{"formula": "Fe3Co4Ga", "sg": "P4/mmm", "xc": "r²SCAN", "remark": "without LO-TO splitting", "highest zone-center phonon [cm⁻¹]": 307}
{"formula": "Co5Al4Ge", "sg": "P4/mmm", "case": "+1% uniaxial strain along [001]", "xc": "PBEsol", "remark": "without LO-TO splitting", "highest zone-center phonon [cm⁻¹]": 402}
{"formula": "monoclinic Rb2KTlCl4", "sg": "P2/m", "xc": "r²SCAN", "remark": "without LO-TO splitting", "highest zone-center phonon [cm⁻¹]": 153}
{"formula": "monoclinic TaPdTe3S", "sg": "Cm", "case": "using the PtPdTe3S cell parameters", "xc": "rVV10", "remark": "without LO-TO splitting", "highest zone-center phonon [cm⁻¹]": 258}
{"formula": "monoclinic NiPtPd8Bi2", "sg": "C2/m", "case": "at 4.5 GPa", "xc": "PBEsol", "remark": "without LO-TO splitting", "highest zone-center phonon [cm⁻¹]": 216}
{"formula": "BaNiO2", "sg": "Cmcm", "case": "+3.6% shear strain between [001] and [010]", "xc": "PBEsol", "remark": "without LO-TO splitting", "highest zone-center phonon [cm⁻¹]": 597}
{"formula": "orthorhombic Cd5Hg2S6Se", "sg": "Imm2", "case": "+2% [100] uniaxial strain, lateral dimensions fixed", "xc": "PBEsol", "remark": "without LO-TO splitting", "highest zone-center phonon [cm⁻¹]": 274}
{"formula": "hexagonal LaInS2", "sg": "P63/mmc", "xc": "r²SCAN", "remark": "without LO-TO splitting", "highest zone-center phonon [cm⁻¹]": 264}
{"formula": "tetragonal Li2HgBr4", "sg": "I-42m", "case": "at 1.5 GPa", "xc": "r2SCAN+D4", "remark": "without LO-TO splitting", "highest zone-center phonon [cm⁻¹]": 358}
{"formula": "trigonal Zn6SSeTe4", "sg": "P3m1", "xc": "PET-MAD-S 1.6 (machine-learned potential)", "remark": "without LO-TO splitting", "highest zone-center phonon [cm⁻¹]": 309}
{"formula": "rhombohedral Y3AlSb4", "sg": "R3m", "xc": "PBEsol", "remark": "without LO-TO splitting", "highest zone-center phonon [cm⁻¹]": 295}
{"formula": "rhombohedral Ba2Mg3In", "sg": "R-3m", "case": "using the Ba2Mg3Al cell parameters", "xc": "PBEsol", "remark": "without LO-TO splitting", "highest zone-center phonon [cm⁻¹]": 239}
{"formula": "tetragonal Hf2Ge2SeS", "sg": "P4mm", "xc": "PET-OMAD-S (machine-learned potential)", "remark": "without LO-TO splitting", "highest zone-center phonon [cm⁻¹]": 255}
{"formula": "tetragonal Fr2K2OI2", "sg": "I4/mmm", "xc": "HSE06", "remark": "without LO-TO splitting", "highest zone-center phonon [cm⁻¹]": 257}
{"formula": "cubic LiAgS", "sg": "F-43m", "xc": "AM05", "remark": "without LO-TO splitting", "highest zone-center phonon [cm⁻¹]": 270}
{"formula": "orthorhombic Lu3GeSe2", "sg": "Immm", "xc": "optB88-vdW", "remark": "without LO-TO splitting", "highest zone-center phonon [cm⁻¹]": 205}
{"formula": "MoNiGa", "sg": "I4mm", "xc": "MACE-MPA-0 (machine-learned potential)", "remark": "without LO-TO splitting", "highest zone-center phonon [cm⁻¹]": 194}
{"formula": "tetragonal ZnInGaTe4", "sg": "I-4", "xc": "HSE06", "remark": "without LO-TO splitting", "highest zone-center phonon [cm⁻¹]": 221}
{"formula": "tetragonal MgNbNi2", "sg": "P4/mmm", "xc": "HSEsol", "remark": "without LO-TO splitting", "highest zone-center phonon [cm⁻¹]": 297}
{"formula": "tetragonal BeZnGe2As4", "sg": "I-4", "case": "sheared by +4.5% between the [100] and [001] axes", "xc": "PBEsol", "remark": "without LO-TO splitting", "highest zone-center phonon [cm⁻¹]": 525}
{"formula": "monoclinic Cs3RbAu2P2", "sg": "Pm", "xc": "HSE06", "remark": "without LO-TO splitting", "highest zone-center phonon [cm⁻¹]": 292}
{"formula": "Pb3SnS4", "sg": "R-3m", "case": "+1.2% biaxial strain in the (0001) plane", "xc": "r²SCAN", "remark": "without LO-TO splitting", "highest zone-center phonon [cm⁻¹]": 233}
{"formula": "orthorhombic Li2Ga", "sg": "Cmcm", "case": "+2% [010] uniaxial strain, lateral dimensions fixed", "xc": "r²SCAN", "remark": "without LO-TO splitting", "highest zone-center phonon [cm⁻¹]": 411}
{"formula": "tetragonal CuO", "sg": "P42/mmc", "case": "uniaxially strained by -1.6% along [100]", "xc": "PBEsol", "remark": "without LO-TO splitting", "highest zone-center phonon [cm⁻¹]": 540, "expt.": "unstrained CuO (monoclinic tenorite, C2/c): highest zone-centre phonon 633.5 cm⁻¹ (powder, in situ Raman)"}
{"formula": "orthorhombic Cl3F", "sg": "Cmc21", "case": "at 2 GPa", "xc": "HSE06+D3", "remark": "without LO-TO splitting", "highest zone-center phonon [cm⁻¹]": 671}
{"formula": "orthorhombic BiCuO4", "sg": "Cmmm", "case": "(001)-plane biaxial strain: -0.5%", "xc": "HSE06", "remark": "without LO-TO splitting", "highest zone-center phonon [cm⁻¹]": 725}
{"formula": "hexagonal ZrWGe", "sg": "P-62m", "xc": "PET-OMAD-S (machine-learned potential)", "remark": "without LO-TO splitting", "highest zone-center phonon [cm⁻¹]": 294}
{"formula": "CsLiS2", "sg": "Imm2", "xc": "PBEsol", "remark": "without LO-TO splitting", "highest zone-center phonon [cm⁻¹]": 485}
{"formula": "tetragonal LaOBr", "sg": "P4/nmm", "case": "at 0.5 GPa", "xc": "r²SCAN", "remark": "without LO-TO splitting", "highest zone-center phonon [cm⁻¹]": 453}
{"formula": "RbCO3", "sg": "R-3c", "case": "on the lattice of CsCO3", "xc": "HSE06", "remark": "without LO-TO splitting", "highest zone-center phonon [cm⁻¹]": 1447}
{"formula": "Lu2Ga2P2SbAs", "sg": "P2", "case": "on the lattice of In2Ga2P2SbAs", "xc": "PBEsol", "remark": "without LO-TO splitting", "highest zone-center phonon [cm⁻¹]": 345}
{"formula": "rhombohedral Mg3Hg2Te5", "sg": "R3m", "case": "at 1 GPa", "xc": "PET-MAD-S 1.6 (machine-learned potential)", "remark": "without LO-TO splitting", "highest zone-center phonon [cm⁻¹]": 289}